Computed values

When infinite-layer SrCuO2 in P4/mmm is calculated with GGA-PBEsol, the density is 5.843 g/cm³, the mean distance to the nearest neighbour is 2.109 Å, the lattice constant a is 3.894 Å, the lattice constant c is 3.434 Å and the mean distance from the Sr site to its 8 nearest neighbours is 2.596 Å. In experiments on it, a = 3.928, c = 3.433 Å. In experiments on SrCuO2 (Cmcm), the density is 5.32 g/cm³ (single crystal, X-ray density).